Q: What does hybrid DFT (HSE06) give for Ni replacing Co (Ni(Co)) in CoCu6Al [Pmmm, No. 47] (1 out of 4)?
A: The DOS near EF (about ±0.4 eV) is 0.264 states/eV per atom, the spin polarization around the Fermi energy is -3.24 %, the total magnetic moment per cell is 2.15 μB and the max. atomic spin moment ms is 2.030 μB.

Task: estimate the DFT (PBEsol) result for a (001) slab of Al2MoO6 [P42/mnm, No. 136] (d_slab = 17.1 Å).
Answer: surface energy 1.46 J m⁻²

In the lab, undoped WO3 (monoclinic) shows a band gap of 2.6 eV (approximate value).
Q: What does hybrid DFT (HSE06) give for Ti replacing W (Ti(W)) in alpha-WO3 [P4/nmm, No. 129] (dopant: Ti, 25%) (remark: doubtful: the run may have ended in a false, metastable or unconverged electronic or spin state)?
A: The calculated largest energy gap near the Fermi level is 2.397 eV and the calculated energy of the lowest unoccupied state relative to the highest occupied state is 0.000 eV.

Task: estimate the DFT (PBEsol) result for Ca3Mg4 [I4/mmm, No. 139].
Answer: enthalpy of formation -0.05 eV/atom

Q: What does DFT (PBEsol) give for AlB2-type YB2 [P6/mmm]?
A: The DOS near EF (about ±0.2 eV) is 0.330 states/eV per atom and the average electron speed at the Fermi level is 6.003 10⁵ m/s.

Task: estimate the hybrid DFT (HSE06) result for a film with its surfaces parallel to the (100) planes of LaTaGe (film thickness ~8 Å, plane indexed on the ordered lattice, Y replacing the outermost La atoms) (remark: doubtful: this k-mesh is coarse for a metal).
Answer: workfunction 3.84 eV

Q: What does EV93 give for a (010) slab of Cu5Sb [C2/m, No. 12] (d_slab = 7.5 Å)?
A: The workfunction is 3.82 eV.

When undoped RuAl2 (Fddd) is measured, the band gap is 0.3 eV (polycrystal, 95% dense, Arrhenius fit of resistivity above 500 K).
Task: estimate the hybrid DFT (HSE06) result for Na replacing Al (Na(Al)) in RuAl2 [Fddd, No. 70] (dopant: Na, 6.25%).
Answer: calculated largest energy gap near the Fermi level 0.314 eV and calculated energy of the lowest unoccupied state relative to the highest occupied state 0.000 eV

Task: estimate the GFN1-xTB (tight binding) result for In2Al2NP3 [Amm2].
Answer: volume per atom 21.4 Å^3/atom

Task: estimate the SOGGA11 result for Mn replacing Ag (Mn(Ag)) in K2AgAs [Cmcm, No. 63] (dopant: Mn, 25%).
Answer: total magnetic moment per cell 4 μB and max. atomic spin moment ms 3.726 μB

Experiment gives undoped SrTiO3 (cubic perovskite, Pm-3m) a band gap of 3.2 eV.
Task: estimate the evGW0@PBEsol result for Ni replacing Ti (Ni(Ti)) in cubic SrTiO3 (dopant: Ni, 7.14%).
Answer: calculated largest energy gap near the Fermi level 3.011 eV and calculated energy of the lowest unoccupied state relative to the highest occupied state 3.011 eV

Q: What does vdW-DF-C09 give for Ti2Pt2In [P4/mbm, No. 127]?
A: The calculated VBM–CBM gap is 0.00 eV.

Task: estimate the PET-OMat-S (machine-learned potential) result for GaSnBi [I4mm, No. 107].
Answer: enthalpy of formation 0.09 eV/atom

Task: estimate the DFT (r2SCAN) result for a freestanding sheet of CoSb2F12 [P-1, No. 2] (1 ML) (remark: doubtful: it includes the strain energy of another functional's geometry).
Answer: enthalpy of formation -2.41 eV/atom

Q: What does hybrid DFT (HSE06) give for a (100) slab of YNbSi [I4/mmm, No. 139] (d_slab = 5.9 Å)?
A: The calculated VBM–CBM gap is 0.00 eV.

Task: estimate the MACE-MPA-0 (machine-learned potential) result for a neutral Ti vacancy (V(Ti)) (site 2 of 3) in Ti5TaC5 [P-1, No. 2] (33 atoms per supercell, pure elements as reference).
Answer: ΔEf 6.21 eV

Task: estimate the SevenNet-0 (machine-learned potential) result for a neutral In antisite on the Mg site (In(Mg)) in Mg3In [P63/mmc, No. 194] (24-atom cell, In-rich growth conditions).
Answer: ΔEf -0.07 eV

Q: What does vdW-DF3-opt1 give for MgCdSe2 [P-4m2, No. 115] (remark: doubtful: it includes the strain energy of another functional's geometry)?
A: The mixing enthalpy with respect to F-43m CdSe and F-43m MgSe is 1.118 meV atom⁻¹.

Task: estimate the hybrid DFT (HSE06) result for a (111) slab of Cs2NpBr6 [Fm-3m, No. 225] (d_slab = 6.3 Å).
Answer: max. atomic spin moment ms 2.954 μB

Task: estimate the DFT (PBEsol) result for a neutral O vacancy (site 3 of 8) in Ag2Te3Mo3O16 [C2] (24-atom cell, from the pure elements).
Answer: ΔEf 2.94 eV

Q: What does HSE06+D3 give for InGaS2 [Cm, No. 8]?
A: The a is 10.69 Å, the unit-cell edge length b is 3.735 Å, the unit cell dimension c is 5.018 Å, the ρ_calc is 4.373 g/cc, the avg. NN distance rNN is 2.387 Å and the angle between the a and c axes of the conventional cell is 109.5 °.

Q: What does DFT (r2SCAN) give for Ti4In2C [I41/amd, No. 141]?
A: The DOS near EF (about ±0.4 eV) is 0.728 states/eV per atom.

Q: What does WC give for neutral interstitial Ti (Ti(i)) in ZnTiNb2O8 [P2, No. 3] (24 atoms per supercell, pure elements as reference) (remark: doubtful: it includes the strain energy of another functional's geometry)?
A: The ΔEf is -1.01 eV.

Q: What does hybrid DFT (HSE06) give for the (11-20) surface of AuGaS2 [R-3m] (7.2 Å film)?
A: The avg. NN distance rNN is 2.300 Å, the distance between the top and bottom atomic planes of the slab is 7.143 Å and the shortest interatomic distance d_min is 2.283 Å.

Q: What does DFT (PBEsol) give for La2Rh2Au [Cmmm, No. 65]?
A: The bulk modulus B is 91 GPa.

Task: estimate the DFT (r2SCAN) result for a (100) slab of MgHg4STe4 [I-4m2, No. 119] (d_slab = 4.5 Å).
Answer: surface energy 0.16 J m⁻²

Task: estimate the hybrid DFT (HSE06) result for a (100) slab of Cd2SnSiAs4 [I-4, No. 82] (d_slab = 14.9 Å).
Answer: calculated direct gap Eg,dir 1.353 eV

Task: estimate the DFT (r2SCAN) result for Rh2CuAl8 [C2/m, No. 12].
Answer: volume per atom 14.9 Å^3/atom

Q: What does DFT (r2SCAN) give for Zn3HgV4O14 [C2, No. 5]?
A: The average bond length from Zn to its 6 closest atoms is 2.141 Å and the average bond length from Hg to its 6 closest atoms is 2.412 Å.

Q: What does hybrid DFT (HSE06) give for Sr2TiRuO6 [P4/mmm, No. 123] (remark: doubtful: a missing or small moment may come from starting with too little spin, or none)?
A: The DOS near EF (about ±0.4 eV) is 0.213 states/eV per atom.

Q: What does r2SCAN+rVV10 give for a (110) slab of CaBiO2I [Cmcm, No. 63] (d_slab = 15.7 Å)?
A: The ionization energy is 5.43 eV.

Task: estimate the hybrid DFT (HSE06) result for Cd replacing In (Cd(In)) in cubic double perovskite Cs2KInCl6 (1 out of 4).
Answer: calculated largest energy gap near the Fermi level 4.647 eV, calculated energy of the lowest unoccupied state relative to the highest occupied state 0.000 eV, total magnetic moment per cell 1 μB and max. atomic spin moment ms 0.138 μB